| crystal | symmetry | system | functional | remark | result | measured |
|---|---|---|---|---|---|---|
| tetragonal Sc3Ga2N5 | I4/mmm, No. 139 | - | DFT-PBEsol | - | V/N 11 Å^3/atom | - |
| monoclinic Nb2O5 | P21/m, No. 11 | uniaxial ε_[100] = +2.4%, ε_⊥ = 0 | optB88-vdW | doubtful | directionally averaged hole effective mass (harmonic mean) 2.393 m0 | - |
| rhombohedral HgSnAsBi | R3m, No. 160 | at 2 GPa | DFT-r2SCAN | - | density of states within about 0.2 eV of the Fermi energy 0.394 states/eV per atom | - |
| tetragonal HfWCN | P4/mmm, No. 123 | - | DFT-PBE | - | crystal density 14.45 g/cm3; avg. NN distance r_NN 2.215 angstrom; unit-cell edge length a 3.133 angstrom; length of lattice vector c 4.549 angstrom; average nearest-neighbor distance at the 6-coordinate W site 2.235 angstrom | - |
| orthorhombic Fe2CuNi5 | Pmmm, No. 47 | - | DFT-r2SCAN | - | calculated E_gap 0.0 eV | - |
| tetragonal VMoO5 | P4/n, No. 85 | biaxial ε_∥ = +2.4%, (001) plane | rev-vdW-DF2 | - | net magnetization 0.1 μ_B/atom | - |
| monoclinic Hf3SiGe2O12 | P2, No. 3 | - | DFT-HSE06 | - | calculated E_gap 6.0 eV | - |
| orthorhombic MgGePb2N4 | Fmm2, No. 42 | - | DFT-PBEsol | - | crystal density 7.618 g/cm3; avg. NN distance r_NN 2.032 angstrom | - |
| monoclinic Na3GdI6 | C2, No. 5 | - | PBE+U | - | unit-cell edge length a 8.019 angstrom; cell parameter along the b axis 13.67 angstrom; length of lattice vector c 8.049 angstrom; lattice parameter β (conventional cell) 109.6 degrees | - |
| tetragonal PtCd4 | P4/nbm, No. 125 | - | DFT-PBEsol | - | crystal density 10.26 g/cm3; avg. NN distance r_NN 2.735 angstrom; unit-cell edge length a 5.965 angstrom; length of lattice vector c 5.866 angstrom; average nearest-neighbor distance at the 13-coordinate Cd site 3.205 angstrom | - |
| wurtzite AlAs | - | - | LAK | - | bulk modulus B_0 73 GPa | AlAs (zincblende, F-43m): bulk modulus 77 GPa |
| gamma-CuBr | F-43m | - | GFN1-xTB (tight binding) | - | effective mass of electrons 0.32 m0 | electron mass 0.25 m_e (cubic (Td), single crystal) |
| orthorhombic CdSn5O6 | Cmm2, No. 35 | - | DFT (LDA) | - | V/N 16 Å^3/atom | - |
| Mg2SnSiSb4 | I-4 | - | DFT-PBEsol | - | formation enthalpy -0.1 eV atom⁻¹ | - |
| LaAuSb2 | P4/nmm | - | DFT (LDA) | - | density of states within about 0.2 eV of the Fermi energy 0.290 states/eV per atom | - |
| AuCuSn2 | Pnnm | +1% uniaxial strain along [001] | DFT (LDA) | - | density of states within about 0.2 eV of the Fermi energy 0.309 states/eV per atom; elastic strain energy 0.304 meV atom⁻¹; uniaxial stress (tension positive) 0.714 GPa | - |
| monoclinic GeSi5C5Sn | Pm, No. 6 | - | DFT-r2SCAN | - | density of states within about 0.4 eV of the Fermi energy 0.099 states/eV per atom | - |
| rock-salt CsBr | Fm-3m, No. 225 | biaxial ε_∥ = -3%, (001) plane | PBE+D4 | without LO-TO splitting | highest-frequency Γ mode without LO–TO splitting 89 cm⁻¹ | unstrained CsBr (Pm-3m): highest zone-centre phonon 76.39 cm⁻¹ (measured phonon dispersion) |
| Bi2Sb2S3Te3 | C2/m | - | PBE+D3(BJ) | - | calculated E_gap 0.1 eV | - |
| hexagonal CdTe | P6422, No. 181 | - | HSE06@PBE | - | calculated E_gap 0.9 eV | CdTe (cubic, F-43m): band gap 1.45 eV |
| tetragonal Ge3Si | P-4m2, No. 115 | biaxial ε_∥ = -3%, (100) plane | DFT-r2SCAN | - | elastic strain energy 23.95 meV atom⁻¹; mean biaxial stress (tension positive) -5.993 GPa | - |
| tetragonal CdF2 | P42/mnm, No. 136 | - | DFT-PBE | without LO-TO splitting | highest-frequency Γ mode without LO–TO splitting 428 cm⁻¹ | CdF2 (Fm-3m): highest zone-centre phonon 315 cm⁻¹ (300 K, Raman scattering) |
| rock-salt CaS | - | [001] axis strained uniaxially by +1% | DFT-PBE | without LO-TO splitting | highest-frequency Γ mode without LO–TO splitting 219 cm⁻¹ | unstrained CaS (Fm-3m): highest zone-centre phonon 229 cm⁻¹ (single crystal, infrared reflection) |
| monoclinic Ga4HfGeSi2O14 | Cm, No. 8 | - | DFT-r2SCAN | doubtful | directionally averaged hole effective mass (harmonic mean) 1.995 m0 | - |